DFT results

DFT-HSE06 gives β-Cu2HgI4 in #121 (-3% uniaxial strain along [001]) a volume of 34.0 Å³/atom. As measured, unstrained Cu2HgI4 (I-42m) has a volume of 32.45 Å³/atom (diffraction).